First-principles data

Within TM, NbRh$_{2}$Pt (space group No. 123) is found to have a calculated band gap of 0.00 eV.

Fe$_{2}$Ni (space group No. 65) was studied in PBEsol, where its calculated band gap equals 0.00 eV.

Within PBEsol, W4VC5 (space group P-6m2) is found to have a calculated band gap of 0.00 eV.

zinc-blende BeSe (space group F-43m) (at 10 GPa) was studied in DSH, where its calculated band gap equals 3.78 eV. In experiments on BeSe (adamantine, F-43m) at ambient pressure, the band gap is 4.3 eV (300 K).

Within r2SCAN+D3(BJ), orthorhombic perovskite YInO$_{3}$ ((010)-plane biaxial strain: +0.8%) is found to have a calculated band gap of 3.44 eV. Measurements on unstrained YInO3 (P63cm) find a band gap of 3.8 eV (powder, diffuse reflectance edge).

Within PBEsol, Ti$_{2}$V$_{2}$Au (space group No. 139) is found to have a calculated band gap of 0.00 eV.

SrNiSi (space group No. 129) ((001)-plane biaxial strain: +0.5%) was studied in HSE06, where its calculated band gap equals 0.00 eV.

LiLu$_{2}$RuO$_{6}$ (space group No. 14) (uniaxial [010] strain of -0.8%) was studied in HISS, where its calculated band gap equals 3.21 eV.

CsAg$_{2}$RhF$_{6}$ (space group No. 148) (uniaxial [11$\bar{2}$0] strain of +1.6%) was studied in HSE06, where its calculated band gap equals 3.91 eV.

ordered ZnSe$_{0.25}$S$_{0.5}$Te$_{0.25}$ (space group No. 8) was studied in DD-RSH-CAM, where its calculated band gap equals 2.15 eV.

Within r²SCAN, TaZr$_{3}$C$_{2}$N$_{2}$ (space group No. 187) (at the lattice parameters of TaNb$_{3}$C$_{2}$N$_{2}$) is found to have a calculated band gap of 0.00 eV.

AlGaSSe$_{2}$ (space group No. 9) was studied in B3LYP, where its calculated band gap equals 3.31 eV.

Within HSE06, ordered In$_{0.25}$Al$_{0.75}$P$_{0.5}$Sb$_{0.5}$ (space group No. 5) (at the lattice parameters of InGa$_{3}$P$_{2}$Sb$_{2}$) is found to have a calculated band gap of 1.77 eV.

CdSiP2 (space group I-42d) (at 2 GPa) was studied in evGW0@r2SCAN, where its calculated band gap equals 1.89 eV. Measurements on CdSiP2 (I-42d) at ambient pressure find a band gap of 2.2 eV.

NiCu$_{4}$ (space group No. 87) (at the lattice parameters of PdCu$_{4}$) was studied in r2SCAN+rVV10, where its calculated band gap equals 0.00 eV. Experiment gives unstrained Cu0.8Ni0.2 (alloy) a band gap of 0 eV (metallic, no gap).

TiNiGe (space group No. 62) was studied in PBEsol, where its calculated band gap equals 0.00 eV.

Within r2SCAN+SOC, CsPbTlCl6 (space group P312) (+2% biaxial strain in the (11-20) plane) is found to have a calculated band gap of 2.40 eV.

Within r²SCAN, Ba3Ca (space group P4/mmm) (on the lattice of Ba3Sr) is found to have a calculated band gap of 0.00 eV.

TaZn$_{3}$ (space group No. 123) was studied in HSE06, where its calculated band gap equals 0.00 eV.

Within PBEsol+D3(BJ), SrAu$_{2}$Al$_{3}$ (space group No. 191) is found to have a calculated band gap of 0.00 eV.

RuTi2 (space group I4/mmm) was studied in HSE06, where its calculated band gap equals 0.00 eV.

Within TASK, ordered Al$_{2}$Se$_{1.5}$S$_{1.5}$ (space group No. 8) is found to have a calculated band gap of 2.69 eV.

CsNS3 (space group R3m) was studied in r²SCAN, where its calculated band gap equals 0.00 eV.

ordered In$_{0.5}$Ga$_{0.25}$Al$_{0.25}$Sb (space group No. 8) was studied in GW (G0W0 from HSE06), where its calculated band gap equals 0.77 eV.